First-principles data

rhombohedral Bi2Se6Sn3 (space group R-3m)
functional: PBE0
bandgap calculated with the PBE0 hybrid functional: 0.74 eV

tetragonal KMo2O8Sm (space group I-4)
functional: PBE0
remark: 4f levels left out
bandgap calculated with the PBE0 hybrid functional: 5.49 eV

perovskite NdO3Sc
functional: PBE0
remark: 4f levels left out
bandgap calculated with the PBE0 hybrid functional: 6.91 eV
measured: NdO3Sc (Pnma): band gap = 5.52 eV (film, ellipsometry)

tetragonal CaCdO8W2 (space group I-4)
functional: PBE0
bandgap calculated with the PBE0 hybrid functional: 5.47 eV

hexagonal GaO3Y (space group P6_3cm)
functional: PBE0
bandgap calculated with the PBE0 hybrid functional: 5.47 eV

ZnSb2O6 (space group P42/mnm)
functional: PBE0
bandgap calculated with the PBE0 hybrid functional: 3.44 eV
measured: band gap = 3.31 eV (single crystal, 295 K, UV-vis absorption edge)